TiPt5P (space group P4/mmm, #123), [110]–[001] shear strain: +2.25% by r2SCAN-L → D(E) averaged from about 0.2 eV below to about 0.2 eV above EF 0.618 states/eV per atom, ΔE vs. the undeformed cell 1.227 meV atom⁻¹, τ 1.132 GPa
MgIn2GeN4 (space group Pm, #6) by DFT (PBEsol) → effective mass of electrons 0.08 m0
potassium metatantalate (space group Cmmm, #65) by r2SCAN meta-GGA → mean clamped-ion dielectric constant 4.390, zero-frequency electronic refractive index (directional average) 2.095 [measured: KTaO3 (Pm-3m): electronic permittivity 4.3 (single crystal, infrared reflectivity); KTaO3 (cubic, Pm-3m): refractive index 2.24 (single crystal, at 623 nm)]
Bi2S2Se (space group R-3m, #166) by PET-OMat-S+D3(BJ) (machine-learned potential) → formation energy from the elements -0.42 eV per atom
PdSn2 (space group Fm-3m, #225) by r2SCAN meta-GGA (remark: without LO-TO splitting) → highest optical phonon frequency at Γ 139 cm-1
CsYIn2I4Br2 (space group P1, #1) by DFT (PBEsol) → mean nearest-neighbor distance dNN(I) 3.020 angstrom
Zn5S3Te2 (space group C2, #5), uniaxial strain ∥ [010]: +1.5% by DFT (PBEsol) → ΔE vs. the undeformed cell 0.813 meV atom⁻¹, σ_uniaxial (tensile > 0) 0.791 GPa
WRu2Si (space group P4/mmm) by DFT-LDA (remark: without LO-TO splitting) → highest optical phonon frequency at Γ 358 cm-1
MgCd2STe2 (space group I-4m2, #119) by rSCAN → formation energy from the elements -0.77 eV per atom
TaPtCoAl (space group P4mm, #99) by DFT (PBEsol) → room-temperature resistivity 15.6 μΩ-cm
Ga3N2As (space group P3m1, #156), biaxial ε∥ = +2%, (10-10) plane by r2SCAN meta-GGA (remark: doubtful) → ΔE vs. the undeformed cell 8.891 meV atom⁻¹
SrPtH4 (space group Immm) by DFT (PBEsol) → mean clamped-ion dielectric constant 5.715, zero-frequency electronic refractive index (directional average) 2.391
BaZnBO3F (space group P-6, #174), biaxial ε∥ = +2%, (11-20) plane by DFT (PBEsol) → lowest zone-center optical phonon frequency (negative if imaginary) 101.0 cm-1, mean clamped-ion dielectric constant 3.101, zero-frequency electronic refractive index (directional average) 1.761
In4NP2As (space group Amm2, #38) by DFT (PBEsol) → ΘD (elastic) 265.1 K
hexagonal magnesium diboride, uniaxial strain ∥ [11-20]: +3% by HSE06 hybrid DFT → average volume per atom 9.7 Å³ per atom [measured: unstrained MgB2 (P6/mmm): volume 9.68 Å³/atom (diffraction)]
ZrCr2Mn (space group F-43m, #216) by r2SCAN meta-GGA → average volume per atom 13.4 Å³ per atom
LaCdZnAl2 (space group I-4m2, #119) by PET-MAD-S 1.6 (machine-learned potential) → C44 46.82 GPa, Poisson's ratio (Hill) 0.298, polycrystalline longitudinal elastic wave velocity vl 4.644 km s⁻¹, isotropic aggregate VS 2.490 km s⁻¹, ΘD (elastic) 298.6 K
stannite-type Cu2HgSnSe4, uniaxial strain ∥ [110]: +1.5% by r2SCAN meta-GGA → ΔE vs. the undeformed cell 1.033 meV atom⁻¹, σ_uniaxial (tensile > 0) 0.905 GPa
LaIrGe2Si (space group I4mm, #107) by optB88-vdW → average volume per atom 19.9 Å³ per atom
yttrium orthoniobate (space group P2/c, #13) by PET-OMAD-S (machine-learned potential) → ΘD (elastic) 500.1 K
YAgS2 (space group P3m1) by r2SCAN meta-GGA → formation energy from the elements -1.59 eV per atom
Mg6Au2Pd (space group P-3m1) by r2SCAN+SOC → average volume per atom 18.1 Å³ per atom
Ba2SrInN (space group P4/mmm, #123) by HSE06 hybrid DFT → computed energy gap 0.00 eV
Zn3Al (space group C2/m, #12), biaxial ε∥ = -2%, (010) plane by SevenNet-0 (machine-learned potential) → average volume per atom 15.5 Å³ per atom
NaTbO2 (space group I4_1/amd, #141), biaxial ε∥ = +0.5%, (001) plane by r2SCAN meta-GGA → maximum spin magnetic moment on a single atom 5.883 Bohr magnetons, ΔE vs. the undeformed cell 0.516 meV atom⁻¹, average in-plane normal stress (+ tensile, − compressive) 1.193 GPa
Fr2Li3I2Br3 (space group C2/m, #12) by r2SCAN+SOC → average volume per atom 35.6 Å³ per atom
PtCu2 (space group Cmcm) by WC → computed energy gap 0.00 eV
Cd2SiGeP2Bi2 (space group C2, #5) by DFT-LDA → average volume per atom 26.1 Å³ per atom
Mn2PtGe (space group P4/mmm, #123) by HSE06 hybrid DFT → lowest zone-center optical phonon frequency (negative if imaginary) 86.04 cm-1
Ca2Ni (space group I4/mcm, #140) by PBEsol+DMFT → maximum PM-phase persistent d-shell moment 0.026 Bohr magnetons, instantaneous d-shell moment (maximum over sites) 0.850 Bohr magnetons, quasiparticle mass enhancement factor m*/mb 1.070
SiGe (space group Imm2, #44), under 2 GPa pressure by DFT (PBEsol) → average volume per atom 21.9 Å³ per atom
LiSrIrH6 (space group F-43m) by r2SCAN meta-GGA → mass density 4.973 g cm⁻³, mean nearest-neighbor separation 1.873 angstrom, unit-cell parameter a 7.313 angstrom, average distance from the Li site to its 12 nearest neighbors 2.590 angstrom